Computed values

At the DFT (PBE) level, monoclinic Sc5InN6 [Cm, monoclinic] shows a volume per atom of 14 Å^3/atom.
In the lab, CrNaO2 (R-3m) shows a formation enthalpy of -876.5 kJ/mol, or -2.271 eV/atom (298 K, Kubaschewski's thermochemical tables). According to DFT (PBEsol), O3-CrNaO2 [R-3m, rhombohedral] (remark: not the ground state) has a ΔEf of -1.9 eV atom⁻¹.
According to PET-OMat-S+D3(BJ) (machine-learned potential), cubic ordered BaZr0.5Ti0.5O3 [Fm-3m, cubic] (+1% [110] uniaxial strain) has a min. optical phonon freq. at Γ (imag. as negative) of 82.73 cm-1.
According to DFT (r2SCAN), Ta2Nb3N5 [R-3m] (at 20 GPa) has a relative volume variation of -5.271 %.
According to DFT (PBE), tetragonal PbSn2La [P4/mmm, tetragonal] (remark: doubtful) has a Fermi velocity averaged over the Fermi surface of 5.418 10⁵ m/s.
At the optB86b-vdW level, tetragonal GaMn3N [P4/mmm, tetragonal] (remark: not the ground state) shows a total magnetic moment per atom of 0.0 μB per atom.
At the rev-vdW-DF2 level, TaWMo2Te8 [P3m1] shows a volume per atom of 26 Å^3/atom.
At the DFT (PBEsol) level, rhombohedral ordered Ga0.5Al0.5Sb [R3m, rhombohedral] (-2.25% strain along [0001], no Poisson relaxation) shows a mean NN distance of 2.627 Å, a d_min(Ga–first shell) of 2.618 Å and a maximum first-shell bond length around gallium of 2.642 Å.
At the EAM (force field) level, orthorhombic Ag2Mg [Cmcm, orthorhombic] (at p = 4 GPa) shows a volume per atom of 18 Å^3/atom.
According to DFT (PBEsol), Li3AsO4 [Pmn21] has a volume per atom of 10 Å^3/atom.
At the DFT (PBEsol) level, trigonal ordered Cd0.5Zn0.5S0.75Se0.25 [P3m1, trigonal] shows a ΔEf of -0.7 eV atom⁻¹.
According to MS2, Fe9NiPtPd [Pm] has a theoretical band gap of 0.0 eV.
When MgTe (P63mc) is measured, the volume is 32.42 Å³/atom (diffraction). At the PET-MAD-S 1.6 (machine-learned potential) level, cubic MgTe [F-43m, cubic] shows a volume per atom of 34 Å^3/atom.
According to PET-OMat-S (machine-learned potential), trigonal Sn3Ag2Au3Pd4 [P-3m1, trigonal] (ε_biax = -1.2% in the (11-20) plane) has a volume per atom of 18 Å^3/atom.
At the GW (G0W0 from PBE) level, tetragonal ordered KTa0.5Nb0.5O3 [P4mm, tetragonal] shows a theoretical minimum direct energy gap of 3.576 eV.
At the GFN1-xTB (tight binding) level, trigonal TaMo3S6Se2 [P3m1, trigonal] shows a density of states within about 0.4 eV of the Fermi energy of 0.238 states/eV per atom.
According to GW (G0W0 from PBE), trigonal GaY3N4 [P3m1, trigonal] has a theoretical band gap of 1.5 eV.
At the MACE-MPA-0 (machine-learned potential) level, trigonal Mo5TaN6 [P3m1, trigonal] shows a bulk modulus of 216 GPa.
At the DFT (LDA) level, hexagonal CuLi4AsF3 [P6/mmm, hexagonal] (+2.25% [0001] uniaxial strain) shows a theoretical band gap of 0.0 eV.
At the rSCAN level, trigonal Pt2HfSe6 [P-3m1, trigonal] (+0.5% [1-100] uniaxial strain) shows a density of states within about 0.2 eV of the Fermi energy of 0.103 states/eV per atom.
According to DFT (PBE), rhombohedral AlYO3 [R32, rhombohedral] (-3% [0001] uniaxial strain) has an effective mass of electrons of 0.51 m_0.
At the PET-OMat-S (machine-learned potential) level, monoclinic SnNiAg2 [Pm, monoclinic] (remark: without LO-TO splitting) shows a highest optical phonon frequency at Γ of 191 cm-1.
At the MACE-MPA-0 (machine-learned potential) level, HfZr2Nb2N5 [R3m] shows a polycrystalline shear modulus in the Voigt-Reuss-Hill approximation of 106.6 GPa, an E_VRH of 283.7 GPa, a C11 of 409.6 GPa, a C12 of 194.9 GPa, a C13 of 227.8 GPa and a C33 of 393.1 GPa.
At the PET-OMAD-S (machine-learned potential) level, In7P5As2 [C2] (C2 order with 43% unlike pairs) shows a volume per atom of 26 Å^3/atom.